Relaxed structures from a DFT study of Ga on Ta's site in LiTaO3 (R3c)

They can include metastable forms and reference structures, such as a clean host or a free molecule. Learned potentials proposed many of the starting structures, and made any amorphous part.

A periodic cell (GaLi16O48Ta15, charge +4), relaxed in DD-RSH-CAM with forces of up to 0.14 eV/Å left:
80
Lattice="5.1374 -8.8982 0 -5.1374 -8.8982 0 -5.1374 -2.9661 -9.201" pbc="T T T"
Li -7.689 -16.294 -9.168
Li -2.614 -16.3 -9.157
Li -5.142 -11.903 -9.179
Ta -5.152 -14.837 -8.504
Ta -2.659 -10.38 -8.489
Ta -7.685 -10.343 -8.475
Ta -5.129 -5.97 -8.471
O -4.226 -19.258 -7.565
O -1.798 -11.81 -7.537
O -4.269 -10.636 -7.496
O -7.091 -8.814 -7.488
O -4.106 -7.249 -7.483
O -4.404 -4.496 -7.46
O -4.11 -16.036 -7.423
O -6.722 -15.134 -7.432
O -1.593 -15.011 -7.446
O -4.635 -13.333 -7.422
Ga -0.045 -11.819 -7.435
O -6.806 -11.664 -7.432
O -1.947 -8.951 -7.448
Li -5.117 -17.65 -7.006
Li -7.64 -13.45 -7.015
Li -2.729 -13.408 -6.986
Li -5.159 -8.908 -6.944
Ta -2.511 -16.293 -6.172
Ta -5.204 -11.836 -6.163
Ta -2.593 -7.486 -6.176
Li -5.153 -14.822 -5.626
O -0.512 -11.222 -5.338
O -3.091 -14.685 -5.215
O -6.268 -13.152 -5.198
O 1.342 -12.118 -5.163
O -5.819 -10.327 -5.179
O -3.576 -8.777 -5.179
O -0.911 -7.76 -5.214
O -6.051 -7.623 -5.168
O -3.594 -17.543 -5.149
O -3.592 -12.13 -5.136
O -3.134 -5.953 -5.139
O 0.311 -11.772 -4.613
Li -2.504 -18.972 -4.392
Li -2.757 -10.483 -4.41
Li -4.96 -6.13 -4.375
Ta -5.132 -8.92 -3.932
Ta -2.854 -13.384 -3.719
Ta 0.09 -8.627 -3.737
Ta -2.433 -4.655 -3.738
O 0.939 -13.652 -2.965
O -1.998 -11.828 -2.973
O 1.04 -10.147 -3
O -1.582 -18.067 -2.854
O -1.588 -14.552 -2.924
O -4.128 -10.156 -2.854
O -1.544 -9.159 -2.924
O -2.03 -2.996 -2.895
O -4.586 -7.423 -2.844
O 0.758 -7.268 -2.757
O -1.566 -5.913 -2.754
O -4.361 -13.478 -2.733
Li -2.44 -16.333 -2.24
Li -0.068 -11.936 -2.207
Li -2.643 -7.52 -2.228
Li -0.082 -2.857 -2.224
Ta -0.007 -14.818 -1.552
Ta -2.552 -10.399 -1.565
Ta 2.536 -10.403 -1.561
Ta -0.026 -5.924 -1.407
Li -5.142 -8.897 -1.177
O -1.054 -16.14 -0.634
O -0.633 -13.294 -0.596
O -3.574 -11.674 -0.59
O 1.535 -11.686 -0.581
O -0.939 -10.616 -0.586
O 1.9 -8.86 -0.642
O -3.179 -8.837 -0.642
O -3.507 -6.132 -0.625
O -0.945 -1.723 -0.62
O -0.974 -7.276 -0.511
O 1.615 -6.088 -0.504
O -0.692 -4.42 -0.502

A periodic cell (GaLi16O48Ta15, charge +3, net moment 1 μB), relaxed in DD-RSH-CAM with forces of up to 0.22 eV/Å left:
80
Lattice="5.1374 -8.8982 0 -5.1374 -8.8982 0 -5.1374 -2.9661 -9.201" pbc="T T T"
Li -2.588 -16.299 -9.164
Li -5.143 -11.901 -9.184
Li -2.581 -7.406 -9.155
Ta -5.16 -14.844 -8.519
Ta -7.719 -10.359 -8.483
Ta -2.626 -10.399 -8.501
Ta -5.128 -5.905 -8.454
O -4.242 -19.255 -7.589
O -1.771 -11.803 -7.56
O -1.595 -15.012 -7.452
O -4.634 -13.325 -7.453
O -4.261 -10.635 -7.508
O -1.955 -8.941 -7.471
O -7.098 -8.813 -7.503
O -4.103 -7.226 -7.487
O -4.117 -16.028 -7.424
O -6.718 -15.124 -7.433
O -6.805 -11.656 -7.438
O -4.449 -4.449 -7.426
Ga -0.056 -11.76 -7.085
Li -5.119 -17.64 -6.967
Li -2.731 -13.403 -7.008
Li -5.152 -8.896 -6.974
Li -7.666 -13.446 -6.947
Ta -2.505 -16.311 -6.179
Ta -5.192 -11.831 -6.188
Ta -2.604 -7.493 -6.18
Li -5.155 -14.85 -5.61
O -0.509 -11.094 -5.273
O -3.581 -17.553 -5.158
O -3.089 -14.698 -5.224
O -6.263 -13.145 -5.221
O -3.575 -12.135 -5.164
O -5.816 -10.338 -5.184
O -3.575 -8.785 -5.187
O -0.911 -7.786 -5.24
O -6.047 -7.629 -5.178
O 1.378 -12.073 -5.071
O -3.131 -5.963 -5.144
Li -2.534 -19.133 -4.45
O 0.253 -11.858 -4.515
Li -2.622 -10.487 -4.487
Li -4.981 -6.14 -4.378
Ta -5.137 -8.939 -3.919
Ta 0.091 -8.676 -3.763
Ta -2.447 -4.625 -3.765
Ta -2.851 -13.381 -3.744
O -1.573 -14.546 -2.96
O -2.02 -11.837 -2.963
O -1.582 -18.063 -2.855
O 0.963 -13.667 -2.936
O 1.042 -10.127 -2.942
O -1.556 -9.172 -2.95
O -4.583 -7.423 -2.862
O -2.012 -2.987 -2.9
O -4.349 -13.489 -2.755
O -4.143 -10.166 -2.843
O 0.717 -7.294 -2.784
O -1.566 -5.879 -2.775
Li -2.46 -16.317 -2.26
Li -0.034 -11.899 -2.294
Li -2.634 -7.513 -2.264
Li -0.089 -2.873 -2.208
Ta -0.003 -14.812 -1.566
Ta -2.552 -10.401 -1.581
Ta 2.527 -10.401 -1.569
Ta -0.04 -5.92 -1.415
Li -5.15 -8.901 -1.042
O -1.072 -16.125 -0.665
O -3.157 -8.833 -0.656
O -0.645 -13.302 -0.596
O -3.566 -11.657 -0.573
O 1.539 -11.695 -0.588
O -0.935 -10.617 -0.605
O 1.902 -8.87 -0.632
O -3.515 -6.132 -0.631
O -0.947 -1.739 -0.628
O -0.988 -7.264 -0.521
O 1.609 -6.109 -0.534
O -0.663 -4.412 -0.498

A periodic cell (GaLi16O48Ta15, charge +2), relaxed in DD-RSH-CAM with forces of up to 0.31 eV/Å left:
80
Lattice="5.1374 -8.8982 0 -5.1374 -8.8982 0 -5.1374 -2.9661 -9.201" pbc="T T T"
Li -5.124 -11.889 -9.187
Li -2.6 -7.456 -9.152
Li -7.685 -7.407 -9.171
Ta -5.159 -14.847 -8.52
Ta -2.55 -10.451 -8.462
Ta -7.726 -10.367 -8.499
Ta -5.119 -5.888 -8.459
O -4.226 -19.256 -7.587
O -1.595 -15.018 -7.476
O -4.612 -13.325 -7.459
O -4.228 -10.646 -7.505
O -1.957 -8.918 -7.494
O -7.08 -8.812 -7.524
O -4.106 -7.243 -7.502
O -4.452 -4.434 -7.465
O -4.12 -16.04 -7.421
O -6.72 -15.115 -7.431
O -1.64 -11.756 -7.442
O -6.788 -11.649 -7.45
Li -5.132 -17.654 -6.963
Li -2.684 -13.389 -7.011
Li -5.137 -8.902 -6.999
Li -2.539 -4.542 -6.931
Ga 0.083 -11.736 -6.8
Ta -2.497 -16.326 -6.189
Ta -5.177 -11.828 -6.2
Ta -2.624 -7.496 -6.188
Li -5.16 -14.865 -5.584
O -0.921 -7.8 -5.263
O -3.558 -17.541 -5.163
O -3.068 -14.686 -5.249
O -6.273 -13.141 -5.248
O -3.564 -12.133 -5.171
O -5.81 -10.348 -5.182
O -3.581 -8.784 -5.181
O -6.041 -7.635 -5.179
O -3.149 -5.958 -5.168
O 1.28 -12.007 -5.125
O -0.499 -10.687 -5.095
Li -2.55 -10.467 -4.553
O 0.01 -11.863 -4.527
Li 2.498 -10.369 -4.533
Li -5.002 -6.128 -4.396
Ta -5.158 -8.947 -3.891
Ta -2.826 -13.379 -3.764
Ta 0.057 -8.778 -3.812
Ta -2.502 -4.584 -3.811
O -1.572 -14.562 -2.956
O 0.927 -13.655 -2.945
O -2.038 -11.829 -2.946
O 1.05 -10.149 -2.898
O -1.59 -9.157 -2.924
O -4.576 -7.416 -2.866
O -2.009 -2.972 -2.915
O -1.598 -18.051 -2.837
O -4.329 -13.516 -2.782
O -4.159 -10.174 -2.828
O 0.665 -7.352 -2.821
O -1.598 -5.815 -2.801
Li -0.015 -11.875 -2.462
Li -2.616 -7.486 -2.279
Li 2.615 -7.421 -2.239
Li -0.09 -2.916 -2.195
Ta -0.004 -14.814 -1.57
Ta -2.552 -10.401 -1.58
Ta 2.53 -10.42 -1.571
Ta -0.025 -5.956 -1.451
Li -5.146 -8.912 -0.917
O -1.063 -16.14 -0.655
O -0.652 -13.323 -0.578
O -3.559 -11.673 -0.574
O 1.555 -11.715 -0.578
O -0.936 -10.61 -0.593
O 1.945 -8.903 -0.57
O -3.172 -8.831 -0.647
O -3.511 -6.129 -0.635
O -0.924 -1.757 -0.641
O -1.003 -7.274 -0.55
O 1.612 -6.175 -0.548
O -0.627 -4.431 -0.527

A periodic cell (GaLi16O48Ta15, charge +4), relaxed in HSE06 with forces of up to 0.21 eV/Å left:
80
Lattice="5.1374 -8.8982 0 -5.1374 -8.8982 0 -5.1374 -2.9661 -9.201" pbc="T T T"
Li -2.615 -16.302 -9.151
Li -5.145 -11.913 -9.159
Li -2.556 -7.389 -9.157
Ta -5.15 -14.841 -8.504
Ta -2.655 -10.371 -8.488
Ta -7.68 -10.347 -8.473
Ta -5.135 -5.967 -8.457
O -4.214 -19.241 -7.544
O -1.805 -11.822 -7.521
Ga -0.041 -11.811 -7.462
O -4.271 -10.618 -7.497
O -1.929 -8.947 -7.45
O -7.07 -8.816 -7.491
O -4.116 -7.267 -7.484
O -4.115 -16.049 -7.42
O -6.731 -15.126 -7.432
O -1.607 -15.003 -7.445
O -4.619 -13.33 -7.43
O -6.794 -11.68 -7.442
O -4.4 -4.5 -7.428
Li -5.123 -17.655 -6.958
Li -7.64 -13.439 -6.993
Li -2.723 -13.412 -6.956
Li -5.152 -8.906 -6.926
Ta -2.516 -16.302 -6.168
Ta -5.191 -11.84 -6.165
Ta -2.596 -7.48 -6.167
Li -5.148 -14.83 -5.602
O -0.552 -11.162 -5.365
O -3.594 -17.577 -5.156
O -3.099 -14.699 -5.21
O -6.259 -13.159 -5.202
O 1.349 -12.07 -5.179
O -5.839 -10.33 -5.187
O -3.564 -8.803 -5.188
O -0.907 -7.756 -5.211
O -6.036 -7.609 -5.177
O -3.562 -12.122 -5.148
O -3.163 -5.946 -5.145
O 0.265 -11.772 -4.624
Li -2.514 -19.037 -4.391
Li -2.707 -10.479 -4.424
Li -4.988 -6.105 -4.374
Ta -5.13 -8.922 -3.94
Ta -2.841 -13.382 -3.725
Ta 0.089 -8.643 -3.736
Ta -2.445 -4.643 -3.744
O 0.933 -13.629 -2.956
O -1.981 -11.834 -2.959
O 1.015 -10.174 -2.984
O -1.585 -18.058 -2.855
O -1.583 -14.572 -2.932
O -4.134 -10.167 -2.852
O -1.56 -9.15 -2.928
O -2.015 -2.981 -2.91
O -4.572 -7.425 -2.847
O 0.764 -7.267 -2.77
O -1.567 -5.91 -2.772
O -4.364 -13.473 -2.748
Li -2.439 -16.323 -2.248
Li -0.048 -11.914 -2.236
Li -2.641 -7.519 -2.239
Li -0.082 -2.856 -2.23
Ta -2.555 -10.399 -1.558
Ta 2.531 -10.4 -1.554
Ta -0.002 -14.819 -1.547
Ta -0.035 -5.921 -1.414
Li -5.153 -8.906 -1.212
O -1.035 -16.154 -0.618
O -0.652 -13.298 -0.592
O -3.572 -11.687 -0.582
O 1.544 -11.709 -0.585
O -0.929 -10.604 -0.587
O 1.887 -8.858 -0.639
O -3.198 -8.849 -0.618
O -3.493 -6.124 -0.629
O -0.945 -1.706 -0.607
O -0.971 -7.292 -0.53
O 1.628 -6.082 -0.522
O -0.704 -4.415 -0.505

A periodic cell (GaLi16O48Ta15, charge +4), relaxed in DD-RSH-CAM with forces of up to 0.40 eV/Å left:
80
Lattice="5.1374 -8.8982 0 -5.1374 -8.8982 0 -5.1374 -2.9661 -9.201" pbc="T T T"
Li -7.692 -16.291 -9.168
Li -2.613 -16.304 -9.159
Li -5.141 -11.909 -9.175
Ta -5.151 -14.842 -8.508
Ta -2.65 -10.386 -8.49
Ta -7.684 -10.344 -8.481
Ta -5.129 -5.971 -8.468
O -4.222 -19.256 -7.561
O -1.787 -11.808 -7.526
O -4.264 -10.643 -7.498
O -7.094 -8.812 -7.493
O -4.104 -7.251 -7.482
O -4.391 -4.496 -7.462
O -4.111 -16.04 -7.425
O -6.722 -15.138 -7.434
O -1.589 -15.01 -7.442
O -4.638 -13.334 -7.427
Ga -0.036 -11.819 -7.405
O -6.8 -11.661 -7.436
O -1.95 -8.954 -7.445
Li -5.118 -17.647 -6.997
Li -7.627 -13.452 -7.008
Li -2.736 -13.405 -6.984
Li -5.16 -8.913 -6.94
Ta -2.516 -16.298 -6.172
Ta -5.202 -11.837 -6.17
Ta -2.597 -7.488 -6.176
Li -5.153 -14.828 -5.621
O -0.51 -11.15 -5.292
O -3.598 -17.552 -5.153
O -3.097 -14.694 -5.214
O -6.276 -13.15 -5.207
O -5.817 -10.329 -5.18
O -3.575 -8.78 -5.175
O -0.911 -7.762 -5.215
O -6.053 -7.627 -5.168
O -3.589 -12.137 -5.143
O 1.315 -12.093 -5.147
O -3.137 -5.953 -5.139
O 0.312 -11.719 -4.575
Li -2.487 -19.019 -4.398
Li -2.739 -10.476 -4.419
Li -4.983 -6.132 -4.373
Ta -5.134 -8.922 -3.928
Ta -2.855 -13.386 -3.725
Ta 0.089 -8.628 -3.739
Ta -2.437 -4.657 -3.742
O 0.936 -13.645 -2.965
O -2.002 -11.831 -2.974
O 1.03 -10.151 -2.995
O -1.587 -18.066 -2.857
O -1.582 -14.555 -2.936
O -1.547 -9.163 -2.93
O -2.036 -2.988 -2.914
O -4.133 -10.16 -2.848
O -4.584 -7.419 -2.849
O 0.758 -7.271 -2.758
O -1.567 -5.91 -2.759
O -4.36 -13.477 -2.735
Li -2.433 -16.325 -2.253
Li -0.061 -11.926 -2.216
Li -2.644 -7.524 -2.237
Li -0.081 -2.858 -2.236
Ta -0.004 -14.817 -1.558
Ta -2.553 -10.398 -1.566
Ta 2.536 -10.406 -1.564
Ta -0.026 -5.924 -1.41
Li -5.144 -8.899 -1.157
O -1.06 -16.136 -0.641
O -0.639 -13.296 -0.597
O -3.574 -11.677 -0.589
O 1.536 -11.693 -0.585
O -0.937 -10.62 -0.59
O 1.904 -8.869 -0.636
O -3.172 -8.837 -0.643
O -3.509 -6.133 -0.627
O -0.945 -1.731 -0.627
O -0.975 -7.274 -0.516
O 1.616 -6.092 -0.505
O -0.689 -4.421 -0.498

A periodic cell (GaLi16O48Ta15, charge +4), relaxed in DD-RSH-CAM with forces of up to 0.20 eV/Å left:
80
Lattice="5.1374 -8.8982 0 -5.1374 -8.8982 0 -5.1374 -2.9661 -9.201" pbc="T T T"
Li -7.687 -16.288 -9.16
Li -2.615 -16.298 -9.156
Li -5.142 -11.909 -9.168
Ta -5.148 -14.838 -8.507
Ta -2.659 -10.374 -8.484
Ta -7.678 -10.338 -8.471
Ta -5.13 -5.977 -8.469
O -4.212 -19.264 -7.544
O -1.793 -11.812 -7.546
Ga -0.037 -11.827 -7.543
O -4.265 -10.63 -7.489
O -7.088 -8.813 -7.481
O -4.102 -7.252 -7.482
O -4.396 -4.503 -7.468
O -4.106 -16.034 -7.42
O -6.717 -15.138 -7.431
O -1.589 -15.012 -7.441
O -4.634 -13.328 -7.429
O -6.795 -11.661 -7.432
O -1.941 -8.952 -7.439
Li -5.112 -17.649 -6.983
Li -7.628 -13.453 -7.021
Li -2.728 -13.406 -6.987
Li -5.152 -8.903 -6.933
Ta -2.514 -16.29 -6.165
Ta -5.199 -11.839 -6.161
Ta -2.583 -7.487 -6.167
Li -5.15 -14.828 -5.625
O -0.596 -11.223 -5.373
O -3.093 -14.688 -5.21
O -6.266 -13.149 -5.198
O 1.268 -12.17 -5.212
O -5.819 -10.331 -5.173
O -3.572 -8.782 -5.181
O -0.905 -7.765 -5.208
O -6.049 -7.62 -5.168
O -3.597 -17.543 -5.145
O -3.585 -12.133 -5.139
O -3.131 -5.953 -5.14
O 0.212 -11.831 -4.629
Li -2.495 -18.997 -4.374
Li -2.754 -10.472 -4.407
Li -4.969 -6.131 -4.371
Ta -5.127 -8.917 -3.936
Ta -2.852 -13.38 -3.717
Ta 0.102 -8.625 -3.717
Ta -2.432 -4.657 -3.733
O 0.949 -13.658 -2.953
O -2.005 -11.826 -2.969
O 1.046 -10.117 -2.964
O -1.583 -14.552 -2.923
O -1.54 -9.153 -2.918
O -2.043 -2.983 -2.915
O -1.566 -18.063 -2.845
O -4.126 -10.149 -2.85
O -4.582 -7.42 -2.847
O 0.767 -7.251 -2.755
O -1.561 -5.91 -2.754
O -4.36 -13.471 -2.731
Li -2.429 -16.322 -2.244
Li -0.048 -11.913 -2.237
Li -2.643 -7.523 -2.233
Li -0.087 -2.844 -2.232
Ta -2.555 -10.4 -1.559
Ta 2.527 -10.388 -1.555
Ta -0.002 -14.818 -1.548
Ta -0.026 -5.92 -1.405
Li -5.147 -8.902 -1.22
O -1.044 -16.144 -0.626
O -0.63 -13.298 -0.589
O -3.57 -11.68 -0.59
O 1.539 -11.686 -0.581
O -0.94 -10.616 -0.583
O 1.903 -8.853 -0.629
O -3.185 -8.841 -0.626
O -3.505 -6.136 -0.618
O -0.94 -1.712 -0.616
O -0.97 -7.273 -0.509
O 1.618 -6.082 -0.503
O -0.698 -4.418 -0.502

A periodic cell (GaLi16O48Ta15, charge +1, atomic moments summing to 0.8 μB), relaxed in r2SCAN with forces of up to 0.27 eV/Å left:
80
Lattice="5.1374 -8.8982 0 -5.1374 -8.8982 0 -5.1374 -2.9661 -9.201" pbc="T T T"
Li -5.13 -11.929 -9.165
Li -7.666 -7.399 -9.19
Li -2.587 -7.398 -9.136
Ta -5.156 -14.855 -8.481
Ta -7.723 -10.377 -8.452
Ta -2.615 -10.373 -8.494
Ta -5.123 -5.874 -8.485
O -4.239 -19.342 -7.56
O -4.556 -4.298 -7.586
O -4.115 -16.097 -7.478
O -6.803 -15.04 -7.526
O -1.637 -15.01 -7.542
O -4.571 -13.277 -7.527
O -1.751 -11.777 -7.536
O -4.265 -10.587 -7.521
O -1.948 -8.865 -7.522
O -7.034 -8.829 -7.519
O -4.13 -7.208 -7.503
O -6.79 -11.706 -7.42
Li -2.698 -13.398 -7.011
Li -2.637 -4.487 -7.013
Li -5.12 -8.878 -6.875
Li -5.14 -17.706 -6.846
Ga -0.196 -11.572 -6.594
Ta -2.497 -16.309 -6.2
Ta -5.165 -11.861 -6.176
Ta -2.576 -7.42 -6.178
O -0.636 -10.259 -5.284
O -3.531 -17.55 -5.193
O -3.02 -14.667 -5.249
O -6.186 -13.159 -5.168
O -3.472 -12.1 -5.221
O -5.789 -10.326 -5.213
O -3.562 -8.75 -5.211
O -6.007 -7.61 -5.219
O -0.911 -7.588 -5.248
O -3.182 -5.891 -5.178
O 0.021 -12.853 -5.121
O 1.243 -12.288 -5.02
Li -2.507 -10.412 -4.638
Li 0.031 -6.04 -4.573
Li -2.507 -19.096 -4.444
Li -5.04 -6.032 -4.423
Ta -0.041 -8.952 -3.962
Ta -5.116 -8.925 -3.873
Ta -2.743 -13.343 -3.777
Ta -2.49 -4.58 -3.766
O -1.54 -14.596 -2.954
O -1.899 -11.818 -2.979
O 1.011 -10.231 -2.963
O 0.616 -7.339 -2.953
O -1.972 -2.927 -2.97
O -1.652 -18.02 -2.948
O -4.315 -13.522 -2.887
O -4.142 -10.239 -2.897
O -1.652 -9.111 -2.929
O -4.516 -7.377 -2.905
O 0.984 -13.606 -2.823
O -1.581 -5.893 -2.834
Li -2.591 -16.333 -2.352
Li 0.011 -11.894 -2.288
Li -2.615 -7.497 -2.225
Li -0.075 -2.938 -2.182
Ta -2.547 -10.384 -1.601
Ta 2.526 -10.381 -1.592
Ta -0.003 -14.851 -1.54
Ta -0.015 -6.027 -1.514
O 1.889 -8.843 -0.653
O -0.936 -1.729 -0.691
O -1.019 -16.185 -0.618
O -0.658 -13.319 -0.59
O -3.559 -11.694 -0.622
O 1.554 -11.701 -0.613
O -0.914 -10.609 -0.635
O -3.171 -8.85 -0.624
O -3.482 -6.152 -0.607
O 1.672 -6.124 -0.634
O -0.622 -4.436 -0.615
O -0.972 -7.319 -0.539
Li -5.12 -8.957 -0.167
